Simulation summary

When K2Li8TaNbO10 (P1) (+0.8% biaxial strain in the (010) plane) is calculated with DFT-LDA, the calculated E_gap is 4.15 eV.
When intermetallic LaYRh6Sn4 (P6/mmm) is calculated with rev-vdW-DF2, the calculated E_gap is 0.00 eV.
We ran PBE+D3(BJ) on ordered In0.75Ga0.25Se (P3m1) ((11-20) in-plane biaxial strain of +1%) and found that its unit-cell parameter a is 3.987 Å, its length of lattice vector c is 16.76 Å, its mass density is 5.291 g/cc, its mean nearest-neighbor separation is 2.619 Å, its min. Se–1NN distance is 2.540 Å and its maximum first-shell Se–neighbour separation r_max is 2.653 Å.
When Y3TlZnP4 (yttrium thallium zinc phosphide) (P-43m) is calculated with GGA-PBE, the average volume per atom is 30.3 A^3/atom.
When CaB6 (calcium boride) (Pm-3m) is calculated with r²SCAN, the average volume per atom is 10.1 A^3/atom. Experimentally, CaB6 (Pm-3m) has a volume of 10.17 Å³/atom (diffraction).
When AlB5P6 (P-62m) is calculated with SevenNet-0 (machine-learned potential) (remark: doubtful: it includes the strain energy of another functional's geometry), the formation energy from the elements is 0.13 eV/atom.
When Ti8BiO7 (titanium bismuth oxide) (Cmmm) is calculated with GGA-PBE, the average volume per atom is 12.6 A^3/atom.
When ordered Ge0.75Si0.25 (C2/m) is calculated with GW (G0W0@PBE) (remark: doubtful: the step to a band edge, which was taken from another method's bands, may not hold here), the calculated E_gap is 0.76 eV.
When YGaAlN3 (yttrium gallium aluminum nitride) (Cm) (+1.5% axial strain in the [001] direction) is calculated with GGA-PBEsol, the calculated E_gap is 2.45 eV.
When intermetallic ZrCo2 (Fd-3m) is calculated with AM05, the DOS near E_F (about ±0.2 eV) is 1.241 states/eV per atom.
When CTi3O8 (R3m) is calculated with SevenNet-l3i5+D3(BJ) (machine-learned potential), the average volume per atom is 20.0 A^3/atom.
We ran r²SCAN on Hf6CN5 (P-3m1) (-0.5% axial strain in the [1-100] direction) and found that its DOS near E_F (about ±0.4 eV) is 0.263 states/eV per atom, its elastic strain energy is 0.386 meV/atom and its tension-positive uniaxial stress is -2.018 GPa.
When Sc2InGaO6 (R3) (-1.5% uniaxial strain along [1-100]) is calculated with r²SCAN, the unit-cell parameter a is 5.236 Å, the length of lattice vector c is 14.23 Å, the mass density is 5.406 g/cc, the mean nearest-neighbor separation is 2.015 Å, the min. Ga–1NN distance is 1.950 Å and the maximum first-shell Ga–neighbour separation r_max is 2.100 Å.
When HfZrO4 (Pc) (+2.4% uniaxial strain along [010], other dimensions held) is calculated with GGA-PBEsol, the harmonic average of the effective mass of holes over crystal directions is 2.062 mₑ, the elastic strain energy is 6.946 meV/atom and the tension-positive uniaxial stress is 8.305 GPa.
When intermetallic Fe4RhCo3 (P4/mmm) (pressure: 6 GPa) is calculated with optB86b-vdW, the DOS near E_F (about ±0.2 eV) is 0.882 states/eV per atom, the DOS spin polarization near E_F is -63.50 % and the highest spin moment of any atom is 2.746 μB.
When AgAl (P-6m2) (+1.6% biaxial strain in the (0001) plane) is calculated with SCAN, the DOS near E_F (about ±0.2 eV) is 0.254 states/eV per atom, the Fermi velocity averaged over the Fermi surface is 9.676 10⁵ m/s, the elastic strain energy is 4.123 meV/atom and the mean in-plane stress (negative in compression) is 2.743 GPa.
When Ba3Mn2O8 (barium manganese oxide) (R-3m) is calculated with WC, the net spin moment is 0.31 μ_B/atom.
When ordered CuTe0.5Se0.5 (P-6m2) is calculated with revTPSS, the calculated E_gap is 0.00 eV.
We ran PBE+D3(BJ) on HfSSe (P-3m1) (at 8 GPa) (remark: without LO-TO splitting) and found that its highest optical phonon frequency at Γ is 352 cm-1.
We ran PET-OMat-S (machine-learned potential) on MgCdCo2O4 (magnesium cadmium cobalt oxide) (Pm) (remark: not the ground state) and found that its average volume per atom is 13.4 A^3/atom.
We ran r²SCAN on Cu3Au-type HfRh3 and found that its DOS near E_F (about ±0.2 eV) is 0.809 states/eV per atom and its Fermi velocity averaged over the Fermi surface is 4.645 10⁵ m/s.
We ran GGA-PBEsol on ZnSnO3 (zinc tin oxide) (C2/m) (under uniaxial strain of +2% in the [010] direction, other dimensions fixed) and found that its mean nearest-neighbor separation is 1.971 Å, its min. O–1NN distance is 1.927 Å and its maximum first-shell O–neighbour separation r_max is 2.225 Å.
When intermetallic SrAu5 (P6/mmm) (-1.5% axial strain in the [0001] direction) is calculated with PW91, the DOS near E_F (about ±0.2 eV) is 0.385 states/eV per atom.
We ran MEAM (force field) on Cu (Fm-3m) and found that its aggregate compressional wave velocity V_P is 4.856 km s⁻¹, its transverse elastic wave velocity in the polycrystal is 2.400 km s⁻¹ and its Debye temperature from elastic wave velocities is 352.3 K. In experiments on it, the longitudinal speed of sound is 4.6 km/s (commercially pure copper M2), the transverse speed of sound is 2.26 km/s (293 K, isotropic solid) and the Debye temperature is 345 K (approximate).